Calculated properties

CsPt2As2 (I4/mmm, tetragonal) by r2SCAN+rVV10 -> mean atomic volume 25.4 Å³/atom
Ti2Hg2N (P-3m1, trigonal) by r2SCAN meta-GGA -> mean atomic volume 15.6 Å³/atom
Ce4H(NH2)3N4 (Cm) by DFT (PBEsol) -> mean atomic volume 10.7 Å³/atom
α-Al2O3 (R-3c) by r2SCAN+rVV10 -> mean atomic volume 8.4 Å³/atom [expt.: volume 8.49 Å³/atom (298 K, diffraction)]